First-principles data

Mg₂Sn₅S₅Se₂ in #160 (-0.8% biaxial strain in the (10-10) plane) was studied in r2SCAN, where its lattice parameter a equals 4.037 angstrom, its unit cell dimension c equals 69.62 angstrom, its ρ equals 4.907 g cm⁻³, its mean nearest-neighbour distance equals 2.817 angstrom, its shortest Sn–X distance (X in the first shell) equals 2.869 angstrom and its distance from tin to the furthest atom in its first coordination sphere equals 2.960 angstrom.
Sr2Pt4AgSb3 in P-4m2 (-1.5% uniaxial strain along [001]) was studied in r2SCAN, where its lattice parameter a equals 4.692 angstrom, its unit cell dimension c equals 10.33 angstrom, its ρ equals 10.43 g cm⁻³, its mean nearest-neighbour distance equals 2.797 angstrom, its shortest Pt–X distance (X in the first shell) equals 2.570 angstrom and its distance from platinum to the furthest atom in its first coordination sphere equals 2.682 angstrom.
Within HSE06+D3, C6H4F8N2O6 in P-1 (-1% uniaxial strain along [100]) is found to have a lattice parameter a of 4.968 angstrom, a cell parameter along the b axis of 6.353 angstrom, a unit cell dimension c of 8.990 angstrom, a ρ of 2.102 g cm⁻³, a mean nearest-neighbour distance of 1.260 angstrom and a shortest O–X distance (X in the first shell) of 1.198 angstrom.
Within r2SCAN+D3(BJ), C18H8N4O2 in C2/m is found to have a lattice parameter a of 10.35 angstrom, a cell parameter along the b axis of 15.96 angstrom, a unit cell dimension c of 3.719 angstrom, a ρ of 1.693 g cm⁻³, a mean nearest-neighbour distance of 1.201 angstrom and a conventional unit cell angle β of 94.12 deg. When it is measured, a = 10.591, b = 16.035, c = 3.802 Å (296 K, X-ray diffraction, on the paper's own axes).
Ga8Se5S3 in P3m1 (+2% biaxial strain in the (0001) plane) was studied in r2SCAN+D3(BJ), where its lattice parameter a equals 3.763 angstrom, its unit cell dimension c equals 31.31 angstrom, its ρ equals 4.536 g cm⁻³, its mean nearest-neighbour distance equals 2.423 angstrom, its shortest S–X distance (X in the first shell) equals 2.383 angstrom and its distance from sulfur to the furthest atom in its first coordination sphere equals 2.385 angstrom.
Within r2SCAN+D3(BJ), GeTiSe₃ in #148 (at 1.5 GPa) is found to have a lattice parameter a of 6.320 angstrom, a unit cell dimension c of 18.91 angstrom, a ρ of 5.442 g cm⁻³, a mean nearest-neighbour distance of 2.414 angstrom, a shortest Ti–X distance (X in the first shell) of 2.607 angstrom and a distance from titanium to the furthest atom in its first coordination sphere of 2.612 angstrom.
Within r2SCAN, Fe₃Pd₄ in #12 is found to have a lattice parameter a of 8.718 angstrom, a cell parameter along the b axis of 3.831 angstrom, a unit cell dimension c of 5.861 angstrom, a ρ of 10.09 g cm⁻³, a mean nearest-neighbour distance of 2.585 angstrom and a conventional unit cell angle β of 94.38 deg.
Within HSE06+D3, Cl in Cmce (at 1.5 GPa) is found to have a lattice parameter a of 6.209 angstrom, a cell parameter along the b axis of 4.142 angstrom, a unit cell dimension c of 8.097 angstrom, a ρ of 2.262 g cm⁻³, a mean nearest-neighbour distance of 1.970 angstrom and a shortest Cl–X distance (X in the first shell) of 1.970 angstrom. As measured, Cl (Cmce) has a = 6.293, b = 4.536, c = 8.162 Å (160 K, diffraction, on the paper's own axes). As measured, Cl2 (solid, Cmce) at ambient pressure has a density of 2030 kg/m³, or 2.03 g/cm³ (solid at low temperature).
AgCuSe₆ in #12 (+2% biaxial strain in the (100) plane) was studied in r2SCAN+rVV10, where its lattice parameter a equals 14.30 angstrom, its cell parameter along the b axis equals 3.833 angstrom, its unit cell dimension c equals 7.365 angstrom, its ρ equals 5.378 g cm⁻³, its mean nearest-neighbour distance equals 2.386 angstrom and its shortest Ag–X distance (X in the first shell) equals 2.627 angstrom.
ordered Ga₀.₂₅Al₀.₇₅P₀.₅Sb₀.₅ in #38 (-2% uniaxial strain along [001]) was studied in HSE06, where its lattice parameter a equals 4.132 angstrom, its cell parameter along the b axis equals 8.264 angstrom, its unit cell dimension c equals 11.42 angstrom, its ρ equals 3.884 g cm⁻³, its mean nearest-neighbour distance equals 2.468 angstrom and its shortest P–X distance (X in the first shell) equals 2.420 angstrom.
Within r2SCAN, WTi₃O₈ in #71 (+1.2% biaxial strain in the (001) plane) is found to have a lattice parameter a of 6.020 angstrom, a cell parameter along the b axis of 6.616 angstrom, a unit cell dimension c of 6.590 angstrom, a ρ of 5.763 g cm⁻³, a mean nearest-neighbour distance of 1.976 angstrom and a shortest W–X distance (X in the first shell) of 1.988 angstrom.
Ti₅Al₂C₃ MAX phase (+1% biaxial strain in the (11-20) plane) was studied in r2SCAN, where its lattice parameter a equals 3.084 angstrom, its unit cell dimension c equals 49.01 angstrom, its ρ equals 4.093 g cm⁻³, its mean nearest-neighbour distance equals 2.263 angstrom, its shortest Ti–X distance (X in the first shell) equals 2.071 angstrom and its distance from titanium to the furthest atom in its first coordination sphere equals 2.211 angstrom. In the lab, unstrained Ti5Al2C3 (R-3m) shows a = 3.064, c = 48.23 Å (powder, X-ray diffraction).
ZrPd₅Ga in #123 (-1% uniaxial strain along [001]) was studied in r2SCAN, where its lattice parameter a equals 4.034 angstrom, its unit cell dimension c equals 6.907 angstrom, its ρ equals 10.24 g cm⁻³, its mean nearest-neighbour distance equals 2.598 angstrom, its shortest Ga–X distance (X in the first shell) equals 2.514 angstrom and its distance from gallium to the furthest atom in its first coordination sphere equals 2.514 angstrom.
Within r2SCAN, PtAl4Si in P4/mmm is found to have a lattice parameter a of 4.243 angstrom, a unit cell dimension c of 5.792 angstrom, a ρ of 5.272 g cm⁻³ and a mean nearest-neighbour distance of 2.545 angstrom.
Within r2SCAN, BaCoBi₂ in #63 (spins ferromagnetic) is found to have a lattice parameter a of 4.998 angstrom, a cell parameter along the b axis of 18.65 angstrom, a unit cell dimension c of 5.049 angstrom, a ρ of 8.668 g cm⁻³ and a mean nearest-neighbour distance of 2.874 angstrom.
Within PBEsol, WV₂O₆ in #5 (no spin) is found to have a lattice parameter a of 9.858 angstrom, a cell parameter along the b axis of 5.653 angstrom, a unit cell dimension c of 6.340 angstrom, a ρ of 3.589 g cm⁻³ and a mean nearest-neighbour distance of 1.792 angstrom. In experiments on WV2O6 (trirutile, P42/mnm), the density is 6.64 g/cm³ (powder, X-ray density).